Calculated properties

β-InSe, (0001) in-plane biaxial strain of +1% by rev-vdW-DF2 → energy relative to the unstrained cell 1.298 meV/atom, mean in-plane stress, positive in tension 0.692 GPa
ZrAl2O5 in Cmcm by HSE → calculated smallest direct gap 6.713 eV, hole mass (harmonic mean over directions) 1.094 m_e, shear modulus (Hill average) 76.29 GPa, Young's modulus (Hill average) 199.1 GPa, Poisson's ratio (Hill average) 0.305, longitudinal speed of sound in a polycrystal 8.037 km/s
Ga3AlAg4Te8 in C2 by r²SCAN → hole mass (harmonic mean over directions) 0.201 m_e
Hf2O3 in C2/m by r²SCAN → density 10.45 g/cm³, mean distance to the nearest neighbour 2.135 Å, lattice constant a 5.376 Å, lattice constant b 9.168 Å, lattice constant c 5.426 Å, β of the conventional cell 105.9 °
NbS in P4/nmm by r²SCAN → volume 15.9 Å³/atom [experiment: NbS (P-6m2): volume = 15.55 Å³/atom (diffraction)]
BN in P-6m2, +2% uniaxial strain along [1-100] by GFN1-xTB (tight binding) → calculated smallest direct gap 3.912 eV [experiment: BN (hexagonal (layered), P63/mmc): smallest direct gap = 6.42 eV (film, 300 K, photocurrent excitation spectroscopy)]
AlPO4 in P6222 by evGW@r²SCAN → calculated smallest direct gap 9.845 eV
Al3Hf5 in I4/mcm by GAM → calculated band gap 0.00 eV
Bi2Au3La3AsH3 in R3 by HSEsol (remark: doubtful) → electron effective mass 0.88 m_e
MgTe in Fm-3m, +1% [001] uniaxial strain by r²SCAN → onset of strong absorption (10 per μm) 2.978 eV, reflectance at 589 nm 26.18 %, refractive index at 589 nm 3.095, extinction coefficient at 589 nm 0.000, refractive index at 193 nm 1.687, extinction coefficient at 193 nm 2.771
LiVBr4 in P2/m, spins parallel by LDA → magnetic moment 0.33 μB/atom
MoV2O6 in P-31m, (0001) in-plane biaxial strain of +2.4% by r²SCAN → volume 10.3 Å³/atom
HgSn2Cd2Te5 in Cm by PET-OMAD-S (machine-learned potential) (remark: without LO-TO splitting) → highest zone-center phonon 120 cm-1
Ge4SeTe3 in Cm, sheared by +5.4% between the [010] and [001] axes by HSE → calculated band gap 0.40 eV
HgCd6Se7 in R3m by AM05 (remark: doubtful: it includes the strain energy of another functional's geometry) → formation energy -0.55 eV/atom
CsClF2 in R-3m by HSE (remark: doubtful: it relaxed to a cell whose proportions differ from the given one's by over 8%) → calculated smallest direct gap 5.742 eV, hole mass (harmonic mean over directions) 4.777 m_e
ScPd2 in Fd-3m by PET-OMat-S (machine-learned potential) → bulk modulus 134 GPa
Ti2Zr3Si3 in Cmcm, (100) in-plane biaxial strain of +1% by r²SCAN → density of states within about 0.4 eV of the Fermi level 0.824 states/eV per atom
C15 ZrCr2 in Fd-3m by WC → density of states within about 0.2 eV of the Fermi level 0.671 states/eV per atom
PtMnLaGe2 in I-4m2 by HSE → calculated band gap 0.00 eV
Cu3NiCo in Cm by PET-OMat-S (machine-learned potential) → formation energy 0.04 eV/atom
MgGa2GeO6 in R3 by r²SCAN → volume 9.7 Å³/atom
ε-SnAg3, (100) in-plane biaxial strain of -2% by GGA-PBEsol → calculated band gap 0.00 eV [experiment: unstrained SnAg3 (Pmmn): band gap = 0 eV (a metal, no gap)]
CsAlS2 in C2/c, -0.75% uniaxial strain along [010] by HLE17 (remark: doubtful) → hole mass (harmonic mean over directions) 3.077 m_e